Calculated properties

As measured, WSe2 (P63/mmc) has a formation enthalpy of -185.3 kJ/mol (298 K). According to rev-vdW-DF2, WSe₂ (tungsten diselenide) [C2/m] has a ΔEf of -0.46 eV atom⁻¹.

At the HSE06 level, Li₃TaS₄ [I-42m] shows a calculated Eg (direct) of 3.99 eV.

At the r2SCAN level, Zr₃ReIn₂ [P4/mmm] shows a density of 9.14 g/cm³ and a DOS at the Fermi level of 0.447 per eV per atom.

At the r2SCAN level, monoclinic GaAlO₃ shows a static relative permittivity of 9.6.

Experimentally, Ca(IO3)2 (P21/c) has a volume of 15.66 Å³/atom (diffraction). According to BEEF-vdW, Ca(IO3)2 [P21] has a V/N of 19.0 Å³ per atom.

Measurements on ZnSe (cubic, F-43m) find a density of 5.26 g/cm³. Measurements on ZnSe (zincblende, F-43m) find a cohesive energy of 2.7 eV per atom. According to r2SCAN+rVV10, ZnSe [Fm-3m] has a density of 6.47 g/cm³, a cohesive energy Ec of 2.74 eV atom⁻¹ and a DOS at the Fermi level of 0.233 per eV per atom.

At the r2SCAN+rVV10 level, Y₃Ag₃Hg₂ [P-62m] shows a total magnetic moment per atom of 0.00 μB/atom.

According to r2SCAN+rVV10, Pd₃P₂S₈ (palladium thiophosphate) [P-3m1] has a lowest optical phonon frequency of 80 1/cm and a highest zone-centre vibrational frequency including the LO shift of 749 1/cm.

According to a fit to the RPA's screening (on r2SCAN's bands), LiSbTe2 [R-3m] has a screening wavenumber of 1.15 Å⁻¹.

At the time-dependent r2SCAN level, α-lithium aluminum oxide shows a main EELS peak energy (TDDFT) of 25.1 eV.

According to r2SCAN+rVV10, RbSO₂F (rubidium fluorosulfite) [P2₁/m] has a ΔEf of -1.95 eV atom⁻¹.

At the r2SCAN level, Na₂TaNbO₆ [R3] shows a total magnetic moment per atom of 0.00 μB/atom.

According to Boltzmann equation in PET-MAD, on a structure that the potential relaxed and DFT didn't, PdB₂S₄ [I4/m] (temperature: 300) has an off-diagonal fraction κOD/κL at 300 K (phonon Boltzmann transport, MLFF) of 0.0 %, a τ_4ph⁻¹/τ_tot⁻¹ for heat-carrying phonons at T = 300 K (machine-learned potential, Boltzmann equation) of 3 % and a phonon MFP at 50% of cumulative κL at 300 K from the Boltzmann transport equation with an MLIP of 125.9 nm.

According to r2SCAN+rVV10, NaAgPo₆ [Pm-3m] has a ΔEf of -0.14 eV atom⁻¹.

According to r2SCAN, RaGaReN₄ [I-4] has a density of 6.77 g/cm³, an E_hull (compound itself excluded from the hull) of 48 meV atom⁻¹ and a cohesive energy Ec of 5.01 eV atom⁻¹.

At the HSE06 level, vaterite calcium carbonate (Ama2 model) shows a calculated Eg (direct) of 7.03 eV.